DFT results

When CClF3 (Cmc2_1, orthorhombic) (at 1.5 GPa) is calculated with HSE06+D3, the unit-cell parameter c is 4.566 Å, the density is 2.374 g cm⁻³ and the average nearest-neighbor distance ⟨dNN⟩ is 1.412 Å.
We ran r2SCAN on Sc3FeGa3Ge2 (P-62m, hexagonal) (+1% biaxial strain in the (10-10) plane) and found that its unit-cell parameter c is 3.999 Å, its density is 5.887 g cm⁻³, its average nearest-neighbor distance ⟨dNN⟩ is 2.587 Å, its shortest Ga–X distance (X in the first shell) is 2.521 Å, its maximum distance from Ga to its first-shell neighbors is 2.677 Å and its strain component in the direction normal to (10-10) is -0.672 %.
We ran r2SCAN on Y6CoBiSb (P-6) (+3% biaxial strain in the (10-10) plane) and found that its unit-cell parameter c is 4.241 Å, its density is 6.015 g cm⁻³, its average nearest-neighbor distance ⟨dNN⟩ is 3.038 Å, its shortest Sb–X distance (X in the first shell) is 3.217 Å, its maximum distance from Sb to its first-shell neighbors is 3.361 Å and its strain component in the direction normal to (10-10) is -2.519 %.
We ran PBEsol on Sc6Ru4FeCo (P4/mmm, tetragonal) (+3% uniaxial strain along [100]) and found that its unit-cell parameter c is 18.68 Å, its density is 6.919 g cm⁻³, its average nearest-neighbor distance ⟨dNN⟩ is 2.725 Å, its shortest Ru–X distance (X in the first shell) is 2.709 Å, its maximum distance from Ru to its first-shell neighbors is 3.243 Å and its mean ε_trans is -0.814 %.
When unstrained LaAlO3 (perovskite, R-3c) is measured, a = 5.364, c = 13.129 Å (melt-synthesized, hexagonal axes, XRD) and the density is 6.532 g/cm³ (from unit-cell volume). We ran HSE06 on rhombohedral LaAlO3 (+1% biaxial strain in the (10-10) plane) and found that its unit-cell parameter c is 13.19 Å, its density is 6.488 g cm⁻³, its average nearest-neighbor distance ⟨dNN⟩ is 2.020 Å, its shortest O–X distance (X in the first shell) is 1.900 Å, its maximum distance from O to its first-shell neighbors is 1.915 Å and its strain component in the direction normal to (10-10) is -0.867 %.
We ran r2SCAN+rVV10 on Pb2Li2STeF2 (P4mm, tetragonal) (remark: doubtful: two programs disagree under rev-vdW-DF2) and found that its unit-cell parameter c is 9.204 Å and its average Pb-site bond length (4 nearest neighbors) is 2.533 Å.
We ran r2SCAN on Li2BaSiO4 (I-42m, tetragonal) (-2% biaxial strain in the (100) plane) and found that its unit-cell parameter c is 6.888 Å, its density is 4.186 g cm⁻³, its average nearest-neighbor distance ⟨dNN⟩ is 1.863 Å, its shortest Li–X distance (X in the first shell) is 2.037 Å, its maximum distance from Li to its first-shell neighbors is 2.142 Å and its strain component in the direction normal to (100) is 1.977 %.
When Zr2PdMn3Al2 (P3m1, trigonal) (+1.6% biaxial strain in the (10-10) plane) is calculated with PBEsol, the unit-cell parameter c is 8.291 Å, the density is 6.479 g cm⁻³, the average nearest-neighbor distance ⟨dNN⟩ is 2.552 Å, the shortest Pd–X distance (X in the first shell) is 2.530 Å, the maximum distance from Pd to its first-shell neighbors is 2.892 Å and the strain component in the direction normal to (10-10) is -1.513 %.
As measured, unstrained SrO2 (CaC2 type, I4/mmm) has c = 6.59 Å. As measured, unstrained SrO2 (tetragonal, I4/mmm) has a density of 4.78 g/cm³ (298 K). We ran HSE06 on SrO2 (I4/mmm) (-2% uniaxial strain along [100]) and found that its unit-cell parameter c is 6.733 Å, its density is 4.781 g cm⁻³, its average nearest-neighbor distance ⟨dNN⟩ is 1.842 Å, its shortest Sr–X distance (X in the first shell) is 2.591 Å, its maximum distance from Sr to its first-shell neighbors is 2.633 Å and its mean ε_trans is 0.551 %.
When Co3Ga2In2 (R-3m) (+1.5% biaxial strain in the (10-10) plane) is calculated with r2SCAN, the unit-cell parameter c is 19.95 Å, the density is 8.617 g cm⁻³, the average nearest-neighbor distance ⟨dNN⟩ is 2.460 Å, the shortest In–X distance (X in the first shell) is 2.554 Å, the maximum distance from In to its first-shell neighbors is 3.200 Å and the strain component in the direction normal to (10-10) is -1.212 %.
We ran r2SCAN+rVV10 on Pb2SeBr2 (R-3m) (-2.4% uniaxial strain along [1-100]) and found that its unit-cell parameter c is 29.92 Å, its density is 6.697 g cm⁻³, its average nearest-neighbor distance ⟨dNN⟩ is 3.037 Å, its shortest Se–X distance (X in the first shell) is 3.064 Å, its maximum distance from Se to its first-shell neighbors is 3.086 Å and its mean ε_trans is 0.821 %.
In the lab, unstrained CdAs2 (I4122) shows a = 7.954, c = 4.678 Å. In the lab, unstrained CdAs2 (tetragonal, I4122) shows a density of 5.88 g/cm³. We ran HSE06 on CdAs2 (I4_122, tetragonal) (+0.8% biaxial strain in the (100) plane) and found that its unit-cell parameter c is 4.739 Å, its density is 5.672 g cm⁻³, its average nearest-neighbor distance ⟨dNN⟩ is 2.532 Å, its shortest As–X distance (X in the first shell) is 2.433 Å, its maximum distance from As to its first-shell neighbors is 2.736 Å and its strain component in the direction normal to (100) is -1.006 %.
In experiments on unstrained PdF3 (D0_12, R-3c), c = 14.24 Å. When PdF3 (R-3c) (+2.4% biaxial strain in the (10-10) plane) is calculated with r2SCAN, the unit-cell parameter c is 14.57 Å, the density is 5.087 g cm⁻³, the average nearest-neighbor distance ⟨dNN⟩ is 2.010 Å, the shortest Pd–X distance (X in the first shell) is 2.010 Å, the maximum distance from Pd to its first-shell neighbors is 2.024 Å and the strain component in the direction normal to (10-10) is -2.567 %.
When ScPd6Sb (P4/mmm, tetragonal) (+1.2% biaxial strain in the (100) plane) is calculated with r2SCAN, the unit-cell parameter c is 4.075 Å, the density is 10.32 g cm⁻³, the average nearest-neighbor distance ⟨dNN⟩ is 2.773 Å, the shortest Sb–X distance (X in the first shell) is 2.789 Å, the maximum distance from Sb to its first-shell neighbors is 2.869 Å and the strain component in the direction normal to (100) is -0.963 %.
When LaRhNiSnSb (P4/nmm) (-2% biaxial strain in the (100) plane) is calculated with r2SCAN, the unit-cell parameter c is 10.29 Å, the density is 8.896 g cm⁻³, the average nearest-neighbor distance ⟨dNN⟩ is 2.672 Å, the shortest La–X distance (X in the first shell) is 3.327 Å, the maximum distance from La to its first-shell neighbors is 3.450 Å and the strain component in the direction normal to (100) is 1.748 %.
When GaAl4N5 (I-4, tetragonal) (+2% uniaxial strain along [110]) is calculated with PBEsol, the unit-cell parameter c is 4.358 Å, the density is 3.830 g cm⁻³, the average nearest-neighbor distance ⟨dNN⟩ is 1.901 Å, the shortest Ga–X distance (X in the first shell) is 1.955 Å, the maximum distance from Ga to its first-shell neighbors is 1.961 Å and the mean ε_trans is -0.586 %.
When La8P3NS3 (R-3m, rhombohedral) (-2% biaxial strain in the (10-10) plane) is calculated with PBEsol, the unit-cell parameter c is 19.66 Å, the density is 5.629 g cm⁻³, the average nearest-neighbor distance ⟨dNN⟩ is 2.773 Å, the shortest S–X distance (X in the first shell) is 2.887 Å, the maximum distance from S to its first-shell neighbors is 2.947 Å and the strain component in the direction normal to (10-10) is 1.976 %.
When HfSSe (P6_3mc, hexagonal) (+0.75% uniaxial strain along [1-100]) is calculated with r2SCAN+rVV10, the unit-cell parameter c is 12.20 Å, the density is 6.653 g cm⁻³, the average nearest-neighbor distance ⟨dNN⟩ is 2.581 Å, the shortest Se–X distance (X in the first shell) is 2.666 Å, the maximum distance from Se to its first-shell neighbors is 2.674 Å and the mean ε_trans is -0.146 %.
We ran r2SCAN on InTe2 (P-3m1) (-1% biaxial strain in the (10-10) plane) and found that its unit-cell parameter c is 5.567 Å, its density is 6.752 g cm⁻³, its average nearest-neighbor distance ⟨dNN⟩ is 2.987 Å, its shortest Te–X distance (X in the first shell) is 2.987 Å, its maximum distance from Te to its first-shell neighbors is 3.419 Å and its strain component in the direction normal to (10-10) is 0.949 %.
Experimentally, unstrained K2UO4 (K2NiF4 type, I4/mmm) has a = 4.34, c = 13.1 Å. When K2UO4 (I4/mmm, tetragonal) (+1% biaxial strain in the (100) plane) is calculated with r2SCAN, the unit-cell parameter c is 13.33 Å, the density is 4.994 g cm⁻³, the average nearest-neighbor distance ⟨dNN⟩ is 2.229 Å, the shortest O–X distance (X in the first shell) is 1.928 Å, the maximum distance from O to its first-shell neighbors is 2.192 Å and the strain component in the direction normal to (100) is -0.324 %.
We ran r2SCAN on Cd2OTe (I-42d, tetragonal) (+1.5% biaxial strain in the (100) plane) and found that its unit-cell parameter c is 11.54 Å, its density is 6.347 g cm⁻³, its average nearest-neighbor distance ⟨dNN⟩ is 2.386 Å, its shortest Cd–X distance (X in the first shell) is 2.231 Å, its maximum distance from Cd to its first-shell neighbors is 2.239 Å and its strain component in the direction normal to (100) is -2.460 %.
We ran HSE06+D3 on Ga3AlSe3S (P3m1, trigonal) (+0.75% biaxial strain in the (0001) plane) (remark: doubtful: two programs disagree under rev-vdW-DF2) and found that its unit-cell parameter c is 32.57 Å.
In experiments on unstrained TaS2 (delta, R-3m), a = 3.34, c = 35.94 Å. In experiments on unstrained TaS2 (trigonal), the density is 7.1 g/cm³ (powder, pyknometric). When TaS2 (R-3m, rhombohedral) (+2.4% uniaxial strain along [11-20]) is calculated with r2SCAN+D3(BJ), the unit-cell parameter c is 35.72 Å, the density is 6.851 g cm⁻³, the average nearest-neighbor distance ⟨dNN⟩ is 2.463 Å, the shortest S–X distance (X in the first shell) is 2.463 Å, the maximum distance from S to its first-shell neighbors is 2.475 Å and the mean ε_trans is -0.484 %.
Measurements on unstrained HfGeO4 (scheelite, I41/a) find c = 10.5 Å (X-ray diffraction). We ran r2SCAN on HfGeO4 (I41/a) (+1.2% biaxial strain in the (110) plane) and found that its unit-cell parameter c is 10.60 Å, its density is 8.383 g cm⁻³, its average nearest-neighbor distance ⟨dNN⟩ is 1.834 Å, its shortest Ge–X distance (X in the first shell) is 1.776 Å, its maximum distance from Ge to its first-shell neighbors is 1.784 Å and its strain component in the direction normal to (110) is -0.964 %.
We ran r2SCAN+D3(BJ) on NbZr2Te3SSe2 (Cm, monoclinic) (remark: doubtful: two programs disagree under rVV10) and found that its unit-cell parameter c is 9.439 Å.
We ran r2SCAN on Ti4Mn3Fe (P4/mmm, tetragonal) (+1% biaxial strain in the (100) plane) and found that its unit-cell parameter c is 11.98 Å, its density is 6.528 g cm⁻³, its average nearest-neighbor distance ⟨dNN⟩ is 2.571 Å, its shortest Mn–X distance (X in the first shell) is 2.567 Å, its maximum distance from Mn to its first-shell neighbors is 2.579 Å and its strain component in the direction normal to (100) is -0.661 %.
Experimentally, HgBr2 (Cmc21) has a = 4.628, b = 6.802, c = 12.476 Å (diffraction, on the paper's own axes). When HgBr2 (Cmc2_1, orthorhombic) (at 1.5 GPa) is calculated with r2SCAN+D3(BJ), the unit-cell parameter c is 12.16 Å.
In experiments on unstrained WIr3 (P63/mmc), a = 5.496, c = 4.39 Å (diffraction). We ran r2SCAN on D019 WIr3 (P63/mmc) (+1.6% biaxial strain in the (11-20) plane) and found that its unit-cell parameter c is 4.475 Å, its density is 21.26 g cm⁻³, its average nearest-neighbor distance ⟨dNN⟩ is 2.729 Å, its shortest W–X distance (X in the first shell) is 2.733 Å, its maximum distance from W to its first-shell neighbors is 2.791 Å and its strain component in the direction normal to (11-20) is -0.975 %.
When Sn4SSe2Te (R3m, rhombohedral) is calculated with r2SCAN (remark: doubtful), the unit-cell parameter c is 43.13 Å.
When GaSnBi (I4mm, tetragonal) (-1% biaxial strain in the (100) plane) is calculated with r2SCAN, the unit-cell parameter c is 12.06 Å, the density is 8.582 g cm⁻³, the average nearest-neighbor distance ⟨dNN⟩ is 3.055 Å, the shortest Bi–X distance (X in the first shell) is 3.140 Å, the maximum distance from Bi to its first-shell neighbors is 3.614 Å and the strain component in the direction normal to (100) is 1.445 %.
When Nb2CoIrNi8 (P-4m2, tetragonal) (-1.6% uniaxial strain along [100]) is calculated with PBEsol, the unit-cell parameter c is 6.583 Å, the density is 10.80 g cm⁻³, the average nearest-neighbor distance ⟨dNN⟩ is 2.416 Å, the shortest Nb–X distance (X in the first shell) is 2.679 Å, the maximum distance from Nb to its first-shell neighbors is 2.856 Å and the mean ε_trans is 0.462 %.
We ran r2SCAN on Sc4Ir3 (R-3m, rhombohedral) (+1% uniaxial strain along [11-20]) and found that its unit-cell parameter c is 22.00 Å, its density is 9.625 g cm⁻³, its average nearest-neighbor distance ⟨dNN⟩ is 2.738 Å, its shortest Ir–X distance (X in the first shell) is 2.728 Å, its maximum distance from Ir to its first-shell neighbors is 2.805 Å and its mean ε_trans is -0.344 %.